We ran rev-vdW-DF2 on As2 B7 In1 P6 (space group No. 156) (ε_biax = +1.6% in the (0001) plane) and found that its electronic density of states near the Fermi level (within about 0.4 eV) is 0.126 states/eV per atom, its E(ε) − E(0) is 7.204 meV atom⁻¹ and its average of the two in-plane principal stresses (tension taken as positive) is 5.232 GPa.

When Ca2 In1 (space group No. 63) is calculated with DFT (LDA) (remark: doubtful: it includes the strain energy of another functional's geometry), the E − E(P-62m) is 68.76 meV atom⁻¹.

We ran AFQMC on Na3P (trisodium phosphide) (space group No. 221) and found that its E_coh is 2.026 eV atom⁻¹.

When C3 In4 (space group No. 166) is calculated with DFT (r2SCAN), the stiffness matrix element C33 is 167.2 GPa, the stiffness matrix element C44 is 57.81 GPa, the Poisson's ratio (Voigt–Reuss–Hill average) is 0.266, the longitudinal wave speed cL in a polycrystal is 5.205 km/s, the aggregate shear-wave velocity VS is 2.938 km/s and the Debye characteristic temperature from elastic data is 378.4 K.

We ran DFT (r2SCAN) on Cd8Mg2SeSTe8 (space group P1) (at 1.5 GPa) and found that its a is 7.780 Å, its length of lattice vector b is 9.012 Å, its cell parameter along the c axis is 9.994 Å, its theoretical density is 5.399 g cm⁻³, its mean nearest-neighbour distance is 2.685 Å and its shortest bond length from Se to its first coordination sphere is 2.536 Å.

We ran SevenNet-0 (machine-learned potential) on Ba2 S6 Sn1 Ti1 (space group No. 99) (ε_biax = -2.4% in the (001) plane) and found that its E(ε) − E(0) is 8.419 meV atom⁻¹ and its average of the two in-plane principal stresses (tension taken as positive) is -2.134 GPa.

We ran DFT (r2SCAN) on IrCr2AsO8 (space group Cmmm) (remark: doubtful) and found that its volume per atom is 9.9 A^3/atom.

When Co1 Fe3 Ni1 Pd1 (space group No. 156) is calculated with MS-PBEl, the calculated band gap is 0.00 eV.

When Hg2 Mg1 Te4 Zn1 (space group No. 121) is calculated with DFT-PBEsol, the stiffness matrix element C13 is 35.89 GPa, the stiffness matrix element C33 is 52.14 GPa, the stiffness matrix element C44 is 21.52 GPa, the Poisson's ratio (Voigt–Reuss–Hill average) is 0.339, the longitudinal wave speed cL in a polycrystal is 3.127 km/s and the aggregate shear-wave velocity VS is 1.542 km/s.

When Ba1 O2 Pb1 (space group No. 123) (at the lattice parameters of BaCaO2) is calculated with DFT (LDA), the Voigt–Reuss–Hill shear modulus is 46.10 GPa, the Young's modulus E in the Hill approximation is 124.2 GPa, the stiffness matrix element C11 is 190.8 GPa, the stiffness matrix element C12 is 140.8 GPa and the stiffness matrix element C13 is 73.31 GPa.

When Ir1 Mn3 (space group No. 139) (ε_biax = +2.4% in the (001) plane) is calculated with DFT (r2SCAN) (remark: doubtful), the electronic density of states near the Fermi level (within about 0.2 eV) is 0.733 states/eV per atom, the spin polarization near the Fermi level is -20.35 % and the max. atomic spin moment ms is 3.191 Bohr magnetons. Experiment gives unstrained Ir1 Mn3 (phase not stated) an ordered moment of 2.6 μB (for Mn).

When Ag1 Mn1 Te4 Tl2 (space group No. 121) is calculated with DFT-PBEsol, the electronic density of states near the Fermi level (within about 0.2 eV) is 0.375 states/eV per atom, the spin polarization near the Fermi level is -51.61 %, the Voigt–Reuss–Hill shear modulus is 8.85 GPa, the Young's modulus E in the Hill approximation is 24.50 GPa, the stiffness matrix element C11 is 46.29 GPa and the stiffness matrix element C12 is 31.75 GPa.

When Ag1 Pd7 (space group No. 225) is calculated with EAM (force field), the longitudinal wave speed cL in a polycrystal is 4.544 km/s, the aggregate shear-wave velocity VS is 1.965 km/s and the Debye characteristic temperature from elastic data is 268.3 K.

We ran hybrid DFT (HSE06) on Cd2Pb2SSe2Te (space group Amm2) (remark: doubtful) and found that its harmonic average of the effective mass of holes over crystal directions is 0.664 m0.

We ran DFT-PBEsol on ScTiCu4 (space group P4/mmm) and found that its electronic density of states near the Fermi level (within about 0.2 eV) is 0.450 states/eV per atom, its spin polarization near the Fermi level is 13.66 % and its max. atomic spin moment ms is 0.192 Bohr magnetons.

When Al4 Mg1 Pd5 (space group No. 123) is calculated with rev-vdW-DF2, the electronic density of states near the Fermi level (within about 0.2 eV) is 0.337 states/eV per atom.

We ran BEEF-vdW on PbZn6S7 (space group R3m) and found that its harmonic average of the effective mass of holes over crystal directions is 0.566 m0.

When C26H26S2 (space group No. 2) (P = 2 GPa) is calculated with r2SCAN+D3(BJ) (remark: without LO-TO splitting), the highest optical phonon frequency at Γ is 3230 1/cm.

When CrPt5 (space group P4/mmm) (+1% biaxial strain in the (001) plane) is calculated with DFT-PBEsol, the a is 2.734 Å, the cell parameter along the c axis is 11.64 Å, the theoretical density is 19.61 g cm⁻³, the mean nearest-neighbour distance is 2.669 Å, the shortest bond length from Pt to its first coordination sphere is 2.605 Å and the largest Pt–ligand distance in the first coordination shell is 2.832 Å.

When Co4 Mo1 Ti3 (space group No. 166) is calculated with PET-OMat-S (machine-learned potential), the stiffness matrix element C44 is 54.80 GPa, the Poisson's ratio (Voigt–Reuss–Hill average) is 0.340, the longitudinal wave speed cL in a polycrystal is 5.723 km/s, the aggregate shear-wave velocity VS is 2.817 km/s and the Debye characteristic temperature from elastic data is 396.8 K.

We ran DFT (r2SCAN) on BaP2O6 (barium metaphosphate) (space group No. 15) and found that its theoretical density is 4.251 g cm⁻³, its mean nearest-neighbour distance is 1.713 Å, its a is 7.066 Å, its length of lattice vector b is 17.22 Å, its cell parameter along the c axis is 4.642 Å and its angle between the a and c axes of the conventional cell is 125.3 °. Experimentally, BaP2O6 (amorphous) has a density of 3.66 g/cm³ (melt-quenched glass).

We ran DFT-PBEsol on CsIF2 (space group P63/mmc) and found that its stiffness matrix element C44 is -0.87 GPa.

We ran PBEsol+D3(BJ) on CsZnP (space group P-6m2) (-0.8% uniaxial strain along [1-100]) and found that its me* is 0.34 m0.

We ran DFT (r2SCAN) on Ca1 Ge1 Pt2 Zn1 (space group No. 129) and found that its ΔEf is -0.83 eV atom⁻¹.

When Ti3Pd2PtIn3 (space group P-62m) (+3.6% uniaxial strain along [0001]) is calculated with PET-OMat-S (machine-learned potential), the E(ε) − E(0) is 1.672 meV atom⁻¹ and the uniaxial stress (tension positive) is 1.033 GPa.

We ran revTPSS on Ag2 Be1 Ge1 Se4 (space group No. 39) (remark: doubtful: it includes the strain energy of another functional's geometry) and found that its ΔEf is -0.21 eV atom⁻¹.

We ran DFT (LDA) on ZrCoNiCu (space group Pmmm) (on the lattice of TiCoNiCu) and found that its magnetization M is 0.00 Bohr magnetons per atom.

When Hf1 O9 Sr3 Ta2 (space group No. 164) is calculated with rev-vdW-DF2, the volume per atom is 13.5 A^3/atom.

When Au1 Ba1 F5 (space group No. 2) is calculated with hybrid DFT (HSE06), the calculated band gap is 3.54 eV.

We ran DFT (r2SCAN) on hexagonal Mn3Sn and found that its volume per atom is 16.5 A^3/atom. In experiments on it, the volume is 15.77 Å³/atom (diffraction).

We ran HSE06+D3 on C8H12N4 (space group P-1) and found that its volume per atom is 9.5 A^3/atom. Experiment gives it a volume of 9.86 Å³/atom (183 K, diffraction).

We ran DFT-PBEsol on Ag2 Au1 Co1 In2 (space group No. 115) and found that its ΔEf is 0.11 eV atom⁻¹.